DFT results

Calculations on ZrSiO4 in #216 (ε_biax = -1% in the (110) plane) with SevenNet-0 (machine-learned potential) yield a lowest zone-centre optic mode frequency (negative when imaginary) of -25.22 cm-1.
With PET-OMat-S (machine-learned potential), we obtain for MgZn3O4 in Pmm2 (-2% biaxial strain in the (001) plane) a lowest zone-centre optic mode frequency (negative when imaginary) of 90.11 cm-1.
As measured, Si3N4 (P63/m) has an electronic permittivity of 4. Calculations on β-Si3N4 in P63/m (started as P63/m) with DFT (PBEsol) yield a lowest zone-centre optic mode frequency (negative when imaginary) of 173.9 cm-1 and an orientationally averaged electronic relative permittivity ε_r,∞ of 4.317.
With PBE+D4, we obtain for Li2CdSiSe4 in #82 a lowest zone-centre optic mode frequency (negative when imaginary) of 53.18 cm-1.
With DFT (PBEsol), we obtain for Li2MgPb in #225 (in the Li2CdPb lattice) a lowest zone-centre optic mode frequency (negative when imaginary) of 132.1 cm-1.
Calculations on RbScNb2O6 in #121 with MACE-MPA-0 (machine-learned potential) yield a lowest zone-centre optic mode frequency (negative when imaginary) of -205.1 cm-1.
With DFT-LDA, we obtain for TiS2 in #164 (ε_biax = +3% in the (0001) plane) a lowest zone-centre optic mode frequency (negative when imaginary) of 160.0 cm-1.
With PET-MAD-S 1.6 (machine-learned potential), we obtain for NaAsNCl in R3m a lowest zone-centre optic mode frequency (negative when imaginary) of 98.45 cm-1.
With DFT (PBEsol), we obtain for Mg2CdZnO4 in #6 (ε_biax = -0.8% in the (001) plane) a lowest zone-centre optic mode frequency (negative when imaginary) of 71.78 cm-1.
With PET-MAD-S 1.6 (machine-learned potential), we obtain for WTiSi4 in #12 a lowest zone-centre optic mode frequency (negative when imaginary) of 204.6 cm-1.
With WC, we obtain for wurtzite AlP in #186 (ε_biax = -2.4% in the (11-20) plane) a lowest zone-centre optic mode frequency (negative when imaginary) of 89.27 cm-1.
With DFT (PBEsol), we obtain for InGaAl2P4 in #156 (ε_biax = -1.5% in the (0001) plane) a lowest zone-centre optic mode frequency (negative when imaginary) of 53.31 cm-1.